Ru4H3BC12O12 (Cm): theory against experiment

Volume
- experiment: 15.27 Å³/atom (diffraction)
- calculated, r2SCAN+rVV10: 14.39 Å³/atom